Computed values

Ag (Fm-3m), +1.6% uniaxial strain along [111] by WC => calculated bandgap energy 0.00 eV; vs expt.: unstrained Ag (Fm-3m): band gap = 0 eV (a metal, no gap)
Be4SO3 (Amm2) by HISS => calculated bandgap energy 4.93 eV
Cs2HgClBr3 (Immm) by LDA => lowest q = 0 optical phonon frequency ν_opt (minus sign if imaginary) 32.82 cm-1
RhGa2In (I-4m2) by r²SCAN => crystallographic density D_x 8.997 g/cm³, mean nearest-neighbour distance 2.856 Å, cell parameter a 4.042 Å, c-axis length 8.072 Å, mean bond length between the Ga site and its 12 nearest neighbours 2.856 Å
MgNbCu4 (F-43m), lattice parameters set to MgZrCu4 values by GGA-PBEsol => electron-phonon resistivity at 300 K 54.2 uOhm cm
AgCuAl2O4 (P-6m2), (0001)-plane biaxial strain: -3.6% by LDA+U => mean atomic volume 9.5 Å^3/atom
Cs2SI4 (I4/mmm) by r2SCAN+D4 => calculated bandgap energy 1.76 eV
Se (P3221) by r2SCAN+D3(BJ) => mean atomic volume 28.5 Å^3/atom; vs expt.: Se (P21/c): volume = 28.47 Å³/atom (173 K, diffraction)
NaOsO3 (R-3c) by r²SCAN => mean atomic volume 10.9 Å^3/atom
MoAl (Fd-3m) by SevenNet-0 (machine-learned potential) => lowest q = 0 optical phonon frequency ν_opt (minus sign if imaginary) 56.68 cm-1
LaScCu2 (Fm-3m) by r²SCAN (remark: doubtful) => ⟨v_F⟩ 3.539 10⁵ m/s
Hg5S3Te2 (I-4m2) by GGA-PBEsol (remark: without LO-TO splitting) => highest Γ-point phonon frequency 247 cm-1
Mg2GeO4 (Imma), at 4 GPa by MACE-MPA-0 (machine-learned potential) => mean atomic volume 10.4 Å^3/atom; vs expt.: Mg2GeO4 (Fd-3m) at ambient pressure: volume = 10.01 Å³/atom (diffraction)
Mg2Zn3CdS2Se4 (P1), (100)-plane biaxial strain: -1.5% by r²SCAN => E(ε) − E(0) 3.751 meV per atom, avg. in-plane stress (+ = tension) -1.719 GPa
Zn2BC2 (I4/mmm) by HSE12 => elastic stiffness constant C33 428.4 GPa, elastic stiffness constant C44 36.54 GPa, Poisson's ratio from the Hill-averaged bulk and shear moduli 0.404, polycrystalline longitudinal sound velocity 5.799 km/s, transverse sound velocity v_t of the polycrystalline aggregate 2.324 km/s, elastic Debye temperature θ_D 355.9 K
BaRh2Mg3 (P6/mmm) by HSE06 => bulk modulus B 61 GPa